Computed values

* KCrAs2S7 (C2): PBEsol electron effective mass m* 0.39 m_0
* ordered In0.5Ga0.5S (#187), at 0.5 GPa: HSE06 calculated minimum direct energy gap 1.950 eV
* Co3Ni3Cd2C2 (Pmmm): MACE-MPA-0 (machine-learned potential) lowest ω_opt(Γ) (< 0 if imaginary) 73.16 cm⁻¹
* AlGaIn2O6 (#146): MACE-MPA-0+D3(BJ) (machine-learned potential) (remark: without LO-TO splitting) top zone-centre optical mode 649 cm⁻¹
* FeB-type hafnium monosilicide: SCAN (remark: doubtful: it includes the strain energy of another functional's geometry) ΔHf -0.81 eV atom⁻¹; vs expt.: formation enthalpy -34 kcal/mol (298 K, listed as formation energy)
* alpha-tungstia (#129): TPSS (remark: doubtful: it includes the strain energy of another functional's geometry) energy relative to the P21/c phase 2.41 meV/atom
* MoSe4Ta (#187), +2% biaxial strain in the (0001) plane: PBE+D3(BJ) volume 20.8 Å³ per atom
* BiS2Sb3Te4 (#160): r²SCAN+rVV10 calculated E_gap 0.00 eV
* Mg4SeSnTe4 (#160): PET-OMAD-S (machine-learned potential) volume 25.8 Å³ per atom
* CdCr2Te4 (#227): LDA magnetic moment per atom 0.85 Bohr magnetons per atom
* ordered Al0.5In0.5Sb (#115): LDA calculated E_gap 0.61 eV
* NiFe (C2/m), +0.75% biaxial strain in the (100) plane: PET-OMat-S (machine-learned potential) volume 11.4 Å³ per atom; vs expt.: unstrained NiFe (P4/mmm): volume 11.49 Å³/atom (diffraction)
* SnSi11 (P-4m2): r2SCAN lowest ω_opt(Γ) (< 0 if imaginary) 70.61 cm⁻¹
* ordered MoS1.5Se0.5 (#6): PBE+D3(BJ) volume 17.8 Å³ per atom
* Ca2Mn2N (P4/mmm), +0.5% biaxial strain in the (001) plane: PBE calculated E_gap 0.00 eV
* BBaGaH2O3 (#176): SevenNet-l3i5+D3(BJ) (machine-learned potential) ΔHf -1.74 eV atom⁻¹
* SrNbSbS6 (P312), -3% uniaxial strain along [0001]: LDA average lateral strain 0.663 %
* Ga2TeSe (P63mc): PET-OMAD-S+D3(BJ) (machine-learned potential) compression modulus 37 GPa
* ZnCdSSe (Pm), +1% uniaxial strain along [010]: GLLB-SC mh* (harmonic average over directions) 0.332 m_0
* trivanadium tetrasulfide (#12): LDA magnetic moment per atom 0.21 Bohr magnetons per atom
* HfNi3PtSi (#156): SevenNet-l3i5 (machine-learned potential) ΔHf -0.52 eV atom⁻¹
* Ga2N5Sc2Y (#107): PBEsol (remark: doubtful: the gap is so narrow that the bands may be crossed or inverted) calculated minimum direct energy gap 0.208 eV
* iron monoselenide (#194), -0.75% uniaxial strain along [1-100]: PBEsol density of states N(E) averaged over approximately EF ± 0.2 eV 1.047 states/eV per atom, mean Fermi speed 2.692 10⁵ m/s, spin polarization ratio near the Fermi energy -36.86 %, largest atomic spin magnetic moment 1.736 Bohr magnetons, strain energy Es 0.284 meV/atom, uniaxial normal stress (compression negative) -0.835 GPa
* orthorhombic tungsten diphosphide, -1% uniaxial strain along [010]: PBE density of states N(E) averaged over approximately EF ± 0.2 eV 0.181 states/eV per atom, strain energy Es 1.778 meV/atom, uniaxial normal stress (compression negative) -3.809 GPa
* CGeSiSn (#31), +3% uniaxial strain along [100]: PBEsol density of states N(E) averaged over approximately EF ± 0.2 eV 0.268 states/eV per atom, uniaxial normal stress (compression negative) 3.500 GPa
* rhombohedral Sb (R-3m): PET-OMat-S (machine-learned potential) (remark: without LO-TO splitting) top zone-centre optical mode 149 cm⁻¹; vs expt.: highest zone-centre phonon 150 cm⁻¹ (at room temperature, by Raman spectroscopy, on crystalline antimony of 99.999% purity)
* GaIn2O6Sc (#146), -1% uniaxial strain along [1-100]: PBEsol volume 11.6 Å³ per atom
* SSeSn (#160): PBE0@PBE calculated minimum direct energy gap 1.960 eV
* scandium orthotantalate (#65): MACE-MPA-0 (machine-learned potential) (remark: without LO-TO splitting) top zone-centre optical mode 774 cm⁻¹
* FeLaO6SrTi (#216), +1.5% uniaxial strain along [111], other dimensions held: PBEsol magnetic moment per atom 0.10 Bohr magnetons per atom
* AgCo2Cu (#160): PBEsol magnetic moment per atom 0.81 Bohr magnetons per atom
* BaZnOS (Cmcm): HSE06@PBE calculated E_gap 3.50 eV; vs expt.: band gap 3.9 eV (powder, diffuse reflectance)